First-principles data

Compound	Symmetry	Case	measured	Theory	Remark	Result
monoclinic GeSi2O6	C2, monoclinic	-1.2% [100] uniaxial strain	-	rigid-ion Morse (force field)	-	V/N 13.6 Å^3/atom
SnBiSbTe4	-	sheet, +3% uniaxial strain in its plane, at right angles to a shortest lattice vector	-	DFT (PBE)	-	CBM effective mass 0.11 m0
Sn2HfTiO6	I4mm	-	-	SevenNet-0 (machine-learned potential)	-	V/N 14.1 Å^3/atom
cubic AlSb	F-43m, cubic	-1.6% [110] uniaxial strain	unstrained AlSb (F-43m): volume 28.86 Å³/atom (diffraction)	r2SCAN+rVV10	-	V/N 29.1 Å^3/atom
trigonal ordered HfS0.5SeTe0.5	P3m1, trigonal	at 1 GPa	-	PBE+D3(BJ)	-	V/N 23.9 Å^3/atom
hexagonal Ga2NP	P-6m2, hexagonal	-	-	DFT-LDA	doubtful: it includes the strain energy of another functional's geometry	E_form 0.37 eV/atom
Ruddlesden-Popper Sr2SnO4	I4/mmm	-	-	r2SCAN meta-GGA	-	V/N 14.9 Å^3/atom
HfZrSe4	Pmmn	-	-	DFT (PBE)	doubtful: it includes the strain energy of another functional's geometry	E_form -1.05 eV/atom
AlB2-type TiB2	P6/mmm, hexagonal	-	-	DFT (PBE)	doubtful	directionally averaged bare plasma frequency 3.571 eV; basal-plane Drude plasma energy ħω_p 3.675 eV; unscreened plasma frequency along c 3.355 eV
trigonal MgCdZnS3	P3m1, trigonal	-	-	DFT (PBEsol)	-	E_form -0.93 eV/atom
rhombohedral Li2HfMoO6	R-3, rhombohedral	-	-	TPSS	-	computed energy gap 2.28 eV
rhombohedral BiFeO3	R3m, rhombohedral	-	BiFeO3 (perovskite): saturation moment per atom 0.01 μB (in a saturating field, 5 K, weak ferromagnetism of canted antiferromagnet, epitaxial film, SQUID magnetometry)	DFT (PBE)	not the ground state	magnetic moment 0.71 μB per atom
orthorhombic AuAg8In2Sb	Amm2, orthorhombic	(001) in-plane biaxial strain of -1.6%	-	MACE-MPA-0 (machine-learned potential)	-	V/N 19.4 Å^3/atom
monoclinic PdNiGe2	P21/m, monoclinic	-	-	vdW-DF-cx	-	average DOS within approximately ±0.2 eV of the Fermi level 0.347 states/eV per atom
trigonal Ge2As2Te5	P-3m1, trigonal	(0001) in-plane biaxial strain of -0.8%	-	DFT-LDA	-	V/N 25.5 Å^3/atom
cubic ordered Al0.75Ga0.25N	Pm-3m, cubic	at 12 GPa	Al0.75Ga0.25N (alloy, wurtzite, P63mc): band gap 5.25 eV (film, 300 K, deep-UV photoluminescence)	DFT (PBE)	-	computed min. direct gap 2.410 eV